NbMo3CN3 in P3m1 by DFT (PBEsol) (remark: without LO-TO splitting) => highest zone-center phonon frequency 688 cm⁻¹
Ca3MgN in Pm-3m by hybrid DFT (HSE06) => bulk modulus 45 GPa
BiGa3Te6 in R3m by DFT (LDA) => density of states within about 0.2 eV of the Fermi level 0.384 states/eV per atom
barium indium oxide in C2/m by SevenNet-l3i5 (machine-learned potential) => bulk modulus 67 GPa
TlInSe2 in R3m by DFT (r2SCAN) => lattice constant a 4.033 Å, lattice constant c 23.23 Å, density 7.265 g/cm³, mean distance to the nearest neighbour 2.908 Å [experiment: TlInSe2 (tetragonal, I4/mcm): density 7.18 g/cm³ (single crystal, 293 K)]
FeCo2Pd in P4mm by EAM (force field) => shear modulus (Hill average) 51.25 GPa, Young's modulus (Hill average) 139.9 GPa, elastic constant C11 249.6 GPa, elastic constant C12 114.4 GPa, elastic constant C13 162.9 GPa, elastic constant C33 179.9 GPa
germanium monophosphide in P-6m2 by LDA (VWN) (remark: doubtful: it includes the strain energy of another functional's geometry) => energy relative to the P-3m1 structure 210.9 meV/atom
Bi2AlGaO6 in Cm by hybrid DFT (HSE06) (remark: doubtful: the cell and its end members may not have kept one structure) => energy of mixing from BiGaO3 and BiAlO3 in the Cm structure 3.510 meV/atom
MgV3N in Pm-3m by r2SCAN+SOC => volume 12.6 Å³ per atom
NaLiAgAs in F-43m by TASK => hole mass (harmonic mean over directions) 0.143 m_e
InAl3Sb4 in R3m, in the GaAl3Sb4 lattice by DFT (r2SCAN) => lowest optical phonon at the zone centre (negative if imaginary) 32.33 cm⁻¹
TaWN2 in Pmn2_1 by rMS-RPBEl => density of states within about 0.2 eV of the Fermi level 0.468 states/eV per atom
TiHfNi in Fmmm by DFT (PBEsol) => formation energy -0.29 eV per atom
PdPt5Fe2 in I4/mmm by EAM (force field) (remark: not the ground state; without LO-TO splitting) => highest zone-center phonon frequency 225 cm⁻¹
In2B3As4Sb in Cm by MACE-MPA-0 (machine-learned potential) => volume 19.9 Å³ per atom
CSi2Ge3 in Imm2 by DFT (PBEsol) => volume 17.8 Å³ per atom
Zr3Co in Cmcm, +2.25% shear deformation between [010] and [001] by PET-OMAD-S (machine-learned potential) => energy relative to the unstrained cell 0.963 meV/atom, shear stress 0.728 GPa
ZnCdP4 in Pc, +1.5% shear strain between [010] and [001] by HISS => calculated smallest direct gap 2.765 eV
In2Ga5P3As4 in R3m by DFT (r2SCAN) => density 4.955 g/cm³, mean distance to the nearest neighbour 2.440 Å, lattice constant a 4.033 Å, lattice constant c 69.29 Å, mean distance from the As site to its 4 nearest neighbours 2.474 Å
HfSn2O6 in P-31m, in the HfPt2O6 lattice by DFT (r2SCAN) => static dielectric constant 14.2
L12 Mn3Ge in Pm-3m, under biaxial strain of -1% in the (001) plane by PBEsol+SOC => density of states within about 0.2 eV of the Fermi level 1.211 states/eV per atom, largest spin moment on one atom 2.323 μB, largest orbital moment on one atom, in size 0.018 μB [experiment: unstrained Mn3Ge (Pm-3m): ordered moment 0.87 μB (powder, for Mn, saturation magnetisation per Mn)]
TaRh in Pmma by HISS (remark: without LO-TO splitting) => highest zone-center phonon frequency 203 cm⁻¹
MgZn3Te4 in P-43m, +3% equibiaxial strain in (110), other strain components zero by DFT (PBEsol) (remark: doubtful) => static dielectric constant 11.6
HfTi2InC in P4/mmm by DFT (r2SCAN) => volume 16.2 Å³ per atom
Al2AsSb in R3m by DFT (PBEsol) => lowest optical phonon at the zone centre (negative if imaginary) 56.21 cm⁻¹, mean lattice thermal conductivity at 300 K 33.89 W/(m K), lattice thermal conductivity across the c axis at 300 K 36.95 W/(m K), lattice thermal conductivity along the c axis at 300 K 27.75 W/(m K), mean lattice thermal conductivity at 300 K with a single isotope of each element 34.41 W/(m K)
CdHg3TeSe3 in Cm by Stillinger-Weber (force field) => volume 29.4 Å³ per atom
TaNb3Mo3Pt in Pmmm by DFT (PBEsol) => bulk modulus 240 GPa
YPdSi2 in R-3m, in the YPdGe2 lattice by vdW-DF3-opt1 => density of states within about 0.2 eV of the Fermi level 0.379 states/eV per atom, mean Fermi velocity 5.989 10⁵ m/s
Tl2Ga2S2TeSe in Pm by DFT (PBEsol) => density 6.915 g/cm³, mean distance to the nearest neighbour 2.456 Å, lattice constant a 4.578 Å, lattice constant b 4.039 Å, lattice constant c 10.64 Å, β of the conventional cell 90.35 °
LaY3 in Pm-3m by DFT (LDA) => calculated band gap 0.00 eV
Ba3Sc4O9 in R-3m by TM => hole mass (harmonic mean over directions) 1.251 m_e
La2InGaO6 in R-3 by HSE06+BSE => refractive index at 589 nm with excitons 2.189